{"compound": "rutile MoO2", "space_group": "P42/mnm", "method": "PBEsol", "volume per atom [Å^3/atom]": 11.3, "observed": "volume = 11.02 Å³/atom (diffraction)"}
{"compound": "ordered NaBr0.5Cl0.5", "space_group": "P4/mmm", "method": "LAK", "volume per atom [Å^3/atom]": 23.5}
{"compound": "TiTaW2", "space_group": "Cmm2", "method": "PBE", "volume per atom [Å^3/atom]": 16.7}
{"compound": "Mn2CoGaN", "space_group": "P4/mmm", "method": "PET-OMat-S (machine-learned potential)", "volume per atom [Å^3/atom]": 10.8}
{"compound": "tetragonal zirconium oxide", "method": "PET-OMat-S (machine-learned potential)", "volume per atom [Å^3/atom]": 11.6, "observed": "volume = 11.16 Å³/atom (diffraction)"}
{"compound": "Sn3GeTe2Se2", "space_group": "Cm", "method": "PBEsol", "volume per atom [Å^3/atom]": 27.9}
{"compound": "TiNbSi4", "space_group": "Amm2", "method": "SevenNet-l3i5 (machine-learned potential)", "volume per atom [Å^3/atom]": 14.8}
{"compound": "ordered Sn0.5Ge0.5Te", "space_group": "Cm", "method": "PBEsol", "volume per atom [Å^3/atom]": 28.3}